With PET-MAD-S 1.6 (machine-learned potential), we obtain for BaPbCuO3 [Imm2] (at 2.5 GPa) a volume of 16 A^3/atom. Calculations on RhCuAl$_{4}$ [I422, tetragonal] ([110] axis strained uniaxially by -1%) with GGA-PBE yield a volume of 15 A^3/atom. With GGA-PBEsol, we obtain for In [I-43d] a volume of 26 A^3/atom. Experimentally, In (I4/mmm) has a volume of 26.14 Å³/atom (diffraction). Calculations on sodium chromite [C2/m, monoclinic] (-3% equibiaxial strain in (001)) with GGA-PBEsol yield a volume of 10 A^3/atom. With GGA-PBE, we obtain for Nb$_{3}$AlC$_{2}$ [P6$_{3}$/mmc, hexagonal] a volume of 14 A^3/atom. Calculations on WSeTe [P$\bar{6}$m2, hexagonal] with rev-vdW-DF2 yield a volume of 23 A^3/atom. With GGA-PBE, we obtain for Ba$_{3}$HfZr$_{2}$O$_{9}$ [P4/mmm, tetragonal] a volume of 15 A^3/atom. With GGA-PBEsol, we obtain for Co$_{3}$NiSiPb [P3m1, trigonal] a volume of 13 A^3/atom. With optB88-vdW, we obtain for rock-salt calcium sulfide [Fm$\bar{3}$m, cubic] a volume of 23 A^3/atom. When it is measured, the volume is 23.03 Å³/atom (diffraction). Calculations on BiIr2NbS8 [Pmn21] (+1% biaxial strain in the (001) plane) with PBE+D3(BJ) yield a volume of 20 A^3/atom. Calculations on Sr2HfGeO6 [Fm-3m] (at 5 GPa) with GGA-PBEsol yield a volume of 12 A^3/atom. With MACE-MPA-0 (machine-learned potential), we obtain for InC [Fm-3m] a volume of 14 A^3/atom. With PET-OMat-S+D3(BJ) (machine-learned potential), we obtain for ordered In$_{0.25}$Ga$_{0.25}$Al$_{0.5}$N [P3m1, trigonal] (-2% equibiaxial strain in (0001)) a volume of 12 A^3/atom. Calculations on β-gallium nitride with rev-vdW-DF2 yield a volume of 12 A^3/atom. Measurements on GaN (P63mc) find a volume of 11.52 Å³/atom (diffraction). With PET-MAD-S 1.6 (machine-learned potential), we obtain for ZrWTe8 [P422] (+2% biaxial strain in the (110) plane) a volume of 32 A^3/atom. With PET-OMat-S (machine-learned potential), we obtain for ordered PbZr$_{0.5}$Ti$_{0.5}$O$_{3}$ [I4/m, tetragonal] a volume of 13 A^3/atom. Calculations on scheelite-type samarium arsenate ([100] axis strained uniaxially by -1.2%) with GGA-PBEsol yield a volume of 12 A^3/atom. With SevenNet-0 (machine-learned potential), we obtain for aluminum tantalate [C2/c, monoclinic] a volume of 10 A^3/atom. In experiments on AlTaO4 (C2/m), the volume is 11.73 Å³/atom (diffraction). Calculations on ordered NbAs$_{0.5}$P$_{0.5}$ [Cm, monoclinic] ([100] axis strained uniaxially by -1.5%) with GGA-PBEsol yield a volume of 16 A^3/atom. Calculations on CSi$_{7}$ [Pm, monoclinic] ([100] axis strained uniaxially by -3%) with r²SCAN yield a volume of 17 A^3/atom. With PET-OMAD-S (machine-learned potential), we obtain for V$_{2}$Se$_{5}$ [I4/mmm, tetragonal] a volume of 33 A^3/atom. Calculations on Ru$_{2}$B$_{3}$ [P6$_{3}$/mmc, hexagonal] with DFT-LDA yield a volume of 9 A^3/atom. Experiment gives it a volume of 9.36 Å³/atom (diffraction). With GFN1-xTB (tight binding), we obtain for Co3NiSi8 [I4/mmm] (+2.25% biaxial strain in the (001) plane) a volume of 14 A^3/atom. With GGA-PBEsol, we obtain for TaCoAl10 [R-3] a volume of 15 A^3/atom.